AgCu$_{5}$Sb$_{2}$ [Amm2], -1% biaxial strain in the (001) plane / DFT-PBE / volume 16.2 Å³ per atom
Al$_{4}$As$_{3}$Sb [R3m], -2% biaxial strain in the (0001) plane / PET-OMAD-S (machine-learned potential) / volume 23.7 Å³ per atom
Mo$_{3}$NbO$_{8}$ [C2/m] / DFT-PBEsol / density 6.385 g/cm³ / mean distance to the nearest neighbour 1.971 Å / lattice constant a 9.823 Å / lattice constant b 5.482 Å / lattice constant c 4.915 Å / β of the conventional cell 90.14 °
CdSn5O6 [P4mm], on the lattice of MgSn5O6 / r2SCAN+D3(BJ) / mean distance to the nearest neighbour 2.203 Å / mean distance from the Cd site to its 4 nearest neighbours 2.200 Å
post-perovskite gallium oxide / DFT-PBE / volume 9.7 Å³ per atom [observed: Ga2O3 (C2/m): volume 10.44 Å³/atom (273 K, diffraction)]
CoCl2 [C2/m] / r2SCAN0 / calculated band gap 5.55 eV [observed: CoCl2 (R-3m): optical gap 3.35 eV (single crystal, charge-transfer absorption edge)]
HfO$_{5}$W [Pmm2] / DFT-PBE / formation energy -2.60 eV per atom
Co$_{2}$Ru [P$\bar{3}$m1] / DFT-PBE / density of states within about 0.2 eV of the Fermi level 1.472 states/eV per atom / mean Fermi velocity 3.144 10⁵ m/s / spin polarisation near the Fermi level -26.30 % / largest spin moment on one atom 1.552 μB
B2 ruthenium aluminide, +2.4% biaxial strain in the (001) plane, other dimensions held / DFT (r2SCAN) / mean distance to the nearest neighbour 2.624 Å / shortest distance from Ru to its first shell of neighbours 2.624 Å / longest distance from Ru to its first shell of neighbours 2.624 Å
MoNbTe$_{4}$ [P$\bar{6}$m2], -4.5% uniaxial strain along [11-20], other dimensions held / rVV10 / mean distance to the nearest neighbour 2.777 Å / shortest distance from Nb to its first shell of neighbours 2.805 Å / longest distance from Nb to its first shell of neighbours 2.827 Å
CeLaFe2Si2 [P4mm] / MS2 / calculated band gap 0.00 eV
KSb2NbO6 [P4mm] / hybrid DFT (HSE06) / calculated band gap 1.71 eV
C40 chromium disilicide [P6$_{2}$22] / PW91 / elastic constant C33 401.5 GPa / elastic constant C44 150.8 GPa / Poisson's ratio (Hill average) 0.189 / longitudinal speed of sound in a polycrystal 8.919 km/s / transverse speed of sound in a polycrystal 5.523 km/s / elastic Debye temperature 793.0 K [observed: C33 385.2 GPa (single crystal), C44 149.1 GPa (single crystal), Poisson's ratio 0.16 (single crystal), Debye temperature 793 K (single crystal, from elastic constants, from the single-crystal elastic constants of Nakamura)]
PtS$_{2}$ (platinum disulfide) [P$\bar{3}$m1] / DFT (LDA) / lowest optical phonon at the zone centre (negative if imaginary) 297.8 cm⁻¹
Co$_{3}$In$_{2}$ [P$\bar{3}$m1] / vdW-DF-cx (remark: not the ground state) / spin polarisation near the Fermi level -48.56 % / largest spin moment on one atom 1.730 μB
CdMgSe$_{2}$ [R3m] / DFT (LDA) / volume 26.9 Å³ per atom
C$_{5}$Si$_{3}$ [Cm], on the lattice of Ge3C5 / rev-vdW-DF2 / mean electron effective mass 0.57 electron masses
C$_{2}$Ge$_{2}$Si$_{3}$Sn [Cm] / DFT (r2SCAN) / lattice constant a 11.64 Å / lattice constant b 3.621 Å / lattice constant c 6.332 Å / density 4.693 g/cm³ / mean distance to the nearest neighbour 2.058 Å / β of the conventional cell 99.17 °
GeO$_{2}$S$_{2}$Si [Cmmm] / DFT-PBE / density of states within about 0.2 eV of the Fermi level 0.105 states/eV per atom
fcc titanium / RPBE / elastic constant C44 60.21 GPa
Ta2Si4CGe5 [P3m1] / DFT-PBEsol / density of states within about 0.4 eV of the Fermi level 0.560 states/eV per atom
C$_{2}$Hf$_{3}$Mo$_{3}$N$_{4}$ [P3m1], +0.75% biaxial strain in the (11-20) plane / DFT (LDA) / density of states within about 0.4 eV of the Fermi level 0.407 states/eV per atom / energy relative to the unstrained cell 2.465 meV/atom / mean in-plane stress, positive in tension 5.006 GPa
Hg$_{5}$Se$_{4}$Te [I$\bar{4}$m2] / DFT (r2SCAN) / lattice constant a 4.450 Å / lattice constant c 31.13 Å / density 7.793 g/cm³ / mean distance to the nearest neighbour 2.703 Å / shortest distance from Te to its first shell of neighbours 2.815 Å / longest distance from Te to its first shell of neighbours 2.815 Å
rock-salt ZrC [Fm-3m], at 10 GPa / DFT (LDA) / density of states within about 0.2 eV of the Fermi level 0.148 states/eV per atom
PS$_{2}$SbTa$_{2}$ [Cm] / AM05 (remark: without LO-TO splitting) / highest zone-center phonon frequency 393 cm⁻¹
Eu$_{2}$O$_{6}$SnTi [P4/mmm] / DFT-PBEsol / lattice constant a 3.978 Å / lattice constant c 7.925 Å / density 7.503 g/cm³ / mean distance to the nearest neighbour 2.112 Å
D022 TiAl3 [I4/mmm] / PET-MAD-S 1.6 (machine-learned potential) / volume 15.6 Å³ per atom
AsCa$_{2}$Li$_{2}$Sb [Pmm2], +1.2% uniaxial strain along [100] / DFT-PBE / density of states within about 0.2 eV of the Fermi level 0.156 states/eV per atom / energy relative to the unstrained cell 0.482 meV/atom / uniaxial stress, positive in tension 0.778 GPa
SSe$_{3}$SnV, two-dimensional crystal / DFT-PBE / calculated band gap 0.00 eV
GeSe$_{2}$ (germanium diselenide) [Ibam] / r2SCAN+D3(BJ) / volume 29.1 Å³ per atom
MgO (magnesium oxide), +3% biaxial strain in the (111) plane / DFT (LDA) / static dielectric constant 11.4 [observed: unstrained MgO (NaCl type, Fm-3m): static permittivity 10 (at 1 MHz)]
FeB (iron monoboride) [Cmcm] / DFT-PBEsol / density of states within about 0.2 eV of the Fermi level 0.798 states/eV per atom / mean Fermi velocity 2.531 10⁵ m/s / spin polarisation near the Fermi level -54.92 % / largest spin moment on one atom 1.196 μB [observed: FeB (Pnma): ordered moment 1.1 μB (for Fe, 4 K, magnetisation)]